TaNbS5 (Amm2), at 1.5 GPa by optB88-vdW → average volume per atom 24 A^3/atom
Ge, at 1.5 GPa by BLYP → average volume per atom 25 A^3/atom; vs observed: Ge (Fd-3m) at ambient pressure: volume 22.64 Å³/atom (298 K, diffraction)
Zn4Ni3Pt (R3) by DFT-PBE → average volume per atom 13 A^3/atom
Pd2Pt2Fe3Mn (Pmmm), +2.4% uniaxial deformation along [100] by DFT-PBEsol → average volume per atom 14 A^3/atom
SnC (Fm-3m) by rev-vdW-DF2 → average volume per atom 14 A^3/atom
Pb2SSe (R-3m), +1.5% uniaxial deformation along [0001] by MACE-MPA-0 (machine-learned potential) → average volume per atom 29 A^3/atom
FeMnCdPb (P4mm), at 1.5 GPa by DFT-PBEsol → average volume per atom 17 A^3/atom
InAs, +1% uniaxial deformation along [001] by PBE+D3(BJ)+SOC → average volume per atom 29 A^3/atom; vs observed: unstrained InAs (F-43m): volume 27.79 Å³/atom (diffraction)
Co3Cd2O5 (I-4m2) by PET-OMat-S (machine-learned potential) → average volume per atom 14 A^3/atom
AlAs, (001) in-plane biaxial strain of +2.25% by GFN1-xTB (tight binding) → average volume per atom 22 A^3/atom; vs observed: unstrained AlAs (F-43m): volume 22.67 Å³/atom (diffraction)
Ga2Al2As3Bi (Pm), (001) in-plane biaxial strain of +1.5% by PET-OMat-S (machine-learned potential) → average volume per atom 27 A^3/atom
Te3MoO12 (R-3), (0001) in-plane biaxial strain of +1% by PET-OMat-S (machine-learned potential) → average volume per atom 13 A^3/atom